Simulation summary

| compound | symmetry | case | functional | remark | result | measured |
|---|---|---|---|---|---|---|
| Ge₃Si₃N₈ | No. 146 | ε_biax = -0.8% in the (0001) plane | LDA | - | lattice constant a 9.266 Å; lattice constant c 5.760 Å; density 4.817 g/cm³; mean distance to the nearest neighbour 1.752 Å; shortest distance from Si to its first shell of neighbours 1.722 Å; longest distance from Si to its first shell of neighbours 1.769 Å | - |
| TaNbN2 | Pm | - | r²SCAN+rVV10 | doubtful: it includes the strain energy of another functional's geometry | formation energy -1.45 eV/atom | - |
| CO2 | P3121 | - | PBEsol | - | energy relative to the P6222 structure -156.8 meV/atom | - |
| 14H-silicon carbide | No. 156 | ε_biax = +0.75% in the (101̄0) plane | PET-OMat-S (machine-learned potential) | - | volume 10.6 Å³/atom | unstrained SiC (P3m1): volume = 10.35 Å³/atom (diffraction) |
| zinc-blende boron nitride | - | ε_biax = -2% in the (001) plane | PBE | - | theoretical smallest direct gap 8.776 eV | BN (hexagonal (layered), P63/mmc): smallest direct gap = 6.42 eV (film, 300 K, photocurrent excitation spectroscopy) |
| BaCaHf₂O₆ | No. 123 | - | PBEsol | without LO-TO splitting | highest zone-center phonon 817 cm-1 | - |
| CsSbI4 | Cmmm | - | r2SCAN | - | density 3.850 g/cm³; mean distance to the nearest neighbour 3.146 Å; lattice constant a 11.87 Å; lattice constant b 12.03 Å; lattice constant c 4.605 Å; mean distance from the Sb site to its 6 nearest neighbours 3.056 Å | - |
| ZnTiO₂Cl₂ | No. 25 | - | MS2 | doubtful: it includes the strain energy of another functional's geometry | formation energy -2.01 eV/atom | - |
| Rb₃CrBr₆ | No. 139 | at p = 8 GPa | AM05 | - | magnetic moment 0.30 μB/atom | - |
| TiNbO₄ | No. 115 | at p = 5 GPa | PBE | - | density of states within about 0.2 eV of the Fermi level 0.684 states/eV per atom; spin polarisation near the Fermi level 89.37 %; largest spin moment on one atom 0.478 μB | - |
| CoTiO2Br2 | - | sheet, -2% uniaxial strain in its plane, at right angles to a shortest lattice vector | PBEsol | - | transverse strain in the plane 0.617 % | - |
| HfSSe | No. 156 | - | rev-vdW-DF2 | - | elastic constant C33 38.70 GPa; elastic constant C44 11.11 GPa | - |
| titanium orthosilicate | No. 65 | ε_biax = -1.5% in the (001) plane | vdW-DF-cx | - | energy relative to the unstrained cell 5.899 meV/atom; mean in-plane stress, positive in tension -7.110 GPa | - |
| T′-La2CuO4 | I4/mmm | - | PBE+D3 | doubtful | density of states within about 0.2 eV of the Fermi level 0.134 states/eV per atom | - |
| strontium germanate | No. 155 | at p = 5 GPa | MACE-MPA-0 (machine-learned potential) | - | lowest optical phonon at the zone centre (negative if imaginary) -59.58 cm⁻¹ | - |
| thortveitite (scandium disilicate) | No. 12 | +3% (001) biaxial strain, out-of-plane dimension fixed | PBE | - | mean distance to the nearest neighbour 1.746 Å; shortest distance from Si to its first shell of neighbours 1.640 Å; longest distance from Si to its first shell of neighbours 1.667 Å | - |
| MgHg2S2Se | P3m1 | - | SevenNet-0 (machine-learned potential) | - | volume 27.0 Å³/atom | - |
| Ga5Al3N8 | Cm | +1.5% uniaxial strain along [001], other dimensions held | PBE+D4 | - | theoretical band gap 2.61 eV | - |
| hexagonal zinc sulfide | - | initial structure: wurtzite | optB88-vdW | - | formation energy -0.95 eV/atom | ZnS (F-43m): formation enthalpy = -205.98 kJ/mol, or -1.0674 eV/atom (298 K, more stable of two crystalline forms) |
| Pb3Si3N8 | C2 | - | PBEsol | doubtful | density of states within about 0.4 eV of the Fermi level 0.047 states/eV per atom | - |
| Ni₂ZnCu | No. 225 | - | PBEsol | - | Poisson's ratio (Hill average) 0.345 | - |
| Pb₂SnS₂Se | No. 8 | - | PBE | - | volume 27.4 Å³/atom | - |
| Na₄FeO₃ | No. 9 | - | PBE+U | - | formation energy -1.55 eV/atom | formation enthalpy = -1206 kJ/mol, or -1.562 eV/atom (298 K, acid solution calorimetry) |
| Zn₂STe | No. 115 | ε_biax = -1.5% in the (110) plane | GLLB-SC | - | theoretical smallest direct gap 1.697 eV | - |